Task: estimate the r2SCAN+rVV10 result for Nb (Im3̄m).
Answer: lattice constant a 3.293 Å
In experiments on it, a = 3.3 Å (body-centred cubic, 300 K, X-ray diffraction).

Q: What does AM05 give for berthierite (FeSb2S4) (Pnma)?
A: The lattice constant a is 11.040 Å, the lattice constant b is 3.584 Å and the lattice constant c is 13.458 Å.
Measurements on it find a = 11.423, b = 3.765, c = 14.174 Å (diffraction, on the paper's own axes).